Computed values

PBE+D3 predicts that a two-dimensional structure of 1T-tin(IV) selenide (P-3m1) (1L nanosheet) (remark: doubtful: it includes the strain energy of another functional's geometry) has a heat of formation of -0.23 eV/atom.
PET-OMat-S (machine-learned potential) gives Ti2Ni2GeSi (P21/m) a heat of formation of -0.74 eV/atom.
r²SCAN+D3(BJ) gives a two-dimensional structure of AgP2VSe6 (C2) (1L nanosheet) (remark: doubtful: the cells may differ in a second way, such as a distortion that only some of them made, so their differences needn't come from the stated change) a heat of formation of -0.31 eV/atom.
PBE predicts that Fe4Co3NiAl8 intermetallic (Pm-3m) has a heat of formation of -0.48 eV/atom.
revPBE gives InGaP2N4O2 (P1) a heat of formation of -0.57 eV/atom.
PBE+D3(BJ) gives CdZnSeTe (P3m1) (remark: doubtful: it includes the strain energy of another functional's geometry) a heat of formation of -0.47 eV/atom.
PET-OMat-S (machine-learned potential) predicts that NiAl5 intermetallic (C2/m) has a heat of formation of -0.14 eV/atom.
BLYP predicts that Ca2TiSnO6 (calcium titanium tin oxide) (P4/mmm) has a heat of formation of -2.69 eV/atom.
As measured, MoSe2 (P63/mmc) has a formation enthalpy of -234.2 kJ/mol, or -0.8091 eV/atom (powder, 298.15 K, fluorine-combustion calorimetry). r²SCAN+rVV10 gives 3R-molybdenum diselenide (R3m) (remark: doubtful: it includes the strain energy of another functional's geometry) a heat of formation of -0.74 eV/atom.
PBEsol gives Hg5S2Se2Te (Imm2) a heat of formation of -0.16 eV/atom.
r2SCAN predicts that CoWP (Pnma) has a heat of formation of -0.37 eV/atom.
PET-OMat-S+D3(BJ) (machine-learned potential) predicts that CuPt-ordered InGaSb2 (R3m) has a heat of formation of -0.04 eV/atom.